DFT results

Within PET-OMAD-S (machine-learned potential), ordered HgS₀.₂₅Te₀.₇₅ (space group Amm2) (remark: without LO-TO splitting) is found to have a top optical phonon of 225 cm-1. When La2O3 (P-3m1) is measured, the highest zone-centre phonon is 408 cm⁻¹ (single crystal, Raman spectroscopy). hexagonal La₂O₃ (space group P3̄m1) was studied in PBEsol (remark: without LO-TO splitting), where its top optical phonon equals 439 cm-1. Within r2SCAN, Ca3SiO (space group Imma) (-1.2% uniaxial strain along [010]) (remark: without LO-TO splitting) is found to have a top optical phonon of 414 cm-1. Within r2SCAN, GeLi₂MgTe₄ (space group I4̄) (remark: without LO-TO splitting) is found to have a top optical phonon of 328 cm-1. AuMg₃Pt₂ (space group P4/mmm) (biaxially strained by +1.5% in the (110) plane) was studied in r2SCAN (remark: without LO-TO splitting), where its top optical phonon equals 309 cm-1. C₂HfNbTa (space group Imm2) was studied in PBEsol (remark: without LO-TO splitting), where its top optical phonon equals 654 cm-1. Within PBEsol, KSe₂Y (space group P3̄m1) (remark: without LO-TO splitting) is found to have a top optical phonon of 219 cm-1. Within PBEsol, InLuNSc₂ (space group P4/mmm) (remark: without LO-TO splitting) is found to have a top optical phonon of 481 cm-1. Within PET-OMAD-S (machine-learned potential), W2SiP (space group P4mm) (remark: without LO-TO splitting) is found to have a top optical phonon of 376 cm-1. Within r2SCAN, AuCs₃K₂Sb₂ (space group R3̄m) (remark: without LO-TO splitting) is found to have a top optical phonon of 160 cm-1. ordered ZnS₀.₆Se₀.₂Te₀.₂ (space group R3m) ((101̄0) biaxial strain, ε∥ = +3%, ε⊥ = 0) was studied in r2SCAN (remark: without LO-TO splitting), where its top optical phonon equals 309 cm-1. Within PET-MAD-S 1.6 (machine-learned potential), CuV₂ (space group P2₁/m) (remark: without LO-TO splitting) is found to have a top optical phonon of 275 cm-1. Within HSE06, Mo3Rh2Co (space group P-6m2) (remark: doubtful: the run may have ended in a false, metastable or unconverged electronic or spin state; without LO-TO splitting) is found to have a top optical phonon of 349 cm-1. Within r2SCAN, InGa4P2Sb3 (space group R3m) (at 2 GPa) (remark: without LO-TO splitting) is found to have a top optical phonon of 366 cm-1. Within HSE06+D3, FGaS (space group R3m) (remark: without LO-TO splitting) is found to have a top optical phonon of 648 cm-1. Within PET-OMAD-S (machine-learned potential), ordered Ga₀.₅Al₀.₅As (space group Pmm2) (remark: without LO-TO splitting) is found to have a top optical phonon of 359 cm-1.